{"formula": "hexagonal close-packed Ag", "case": "+2% uniaxial deformation along [11̄00]", "xc": "SCC-DFTB (tight binding)", "mean atomic volume [A^3/atom]": 19.4, "experiment": "unstrained Ag (P63/mmc): volume 17.81 Å³/atom (diffraction)"}
{"formula": "CsCl-type RbI", "sg": "Pm-3m", "xc": "DFT (PBEsol)", "mean atomic volume [A^3/atom]": 41.3, "experiment": "RbI (Fm-3m): volume 49.21 Å³/atom (diffraction)"}
{"formula": "trigonal BInPSb", "sg": "P3m1", "xc": "DFT (PBEsol)", "mean atomic volume [A^3/atom]": 21.5}
{"formula": "α-GeTe", "sg": "R3m", "xc": "r2SCAN meta-GGA", "mean atomic volume [A^3/atom]": 27.9, "experiment": "GeTe (Fm-3m): volume 26.81 Å³/atom (diffraction)"}
{"formula": "L12 Pt₃Sc", "xc": "CHGNet 0.3.0 (machine-learned potential)", "mean atomic volume [A^3/atom]": 16.3, "experiment": "volume 15.50 Å³/atom (diffraction)"}
{"formula": "SrAg2Si2", "sg": "I4/mmm", "xc": "DFT-LDA", "mean atomic volume [A^3/atom]": 19.0, "experiment": "volume 20.11 Å³/atom (diffraction)"}
{"formula": "zinc-blende HgTe", "xc": "DFT (PBEsol)", "mean atomic volume [A^3/atom]": 34.6, "experiment": "volume 33.70 Å³/atom (diffraction)"}
{"formula": "AlB2-type B₂Mg", "sg": "P6/mmm", "xc": "r2SCAN meta-GGA", "mean atomic volume [A^3/atom]": 9.5, "experiment": "volume 9.68 Å³/atom (diffraction)"}
{"formula": "L12 Al₃Sc", "sg": "Pm3̄m", "xc": "DFT (PBEsol)", "mean atomic volume [A^3/atom]": 16.9}
{"formula": "rhombohedral Ag₂Cd", "sg": "R3̄m", "xc": "r2SCAN meta-GGA", "mean atomic volume [A^3/atom]": 18.3}
{"formula": "TiTaCo6", "sg": "P-6m2", "xc": "DFT (PBEsol)", "mean atomic volume [A^3/atom]": 11.3}
{"formula": "cubic KO₃Ta", "case": "(001) in-plane biaxial strain of -1.2%", "xc": "DFT (PBEsol)", "mean atomic volume [A^3/atom]": 12.5, "experiment": "unstrained KO3Ta (Pm-3m): volume 12.69 Å³/atom (298 K, diffraction)"}